In experiments on ZnS (4-layer polytype, P63mc) at ambient pressure, the volume is 19.81 Å³/atom (diffraction).
Task: estimate the DFT (PBEsol) result for ZnS (zinc(II) sulfide) (Fm-3m) (pressure: 12 GPa).
Answer: volume 14.4 Å³/atom

Task: estimate the PET-OMat-S (machine-learned potential) result for hexagonal nickel nitride (+2% (0001) biaxial strain).
Answer: volume 10.0 Å³/atom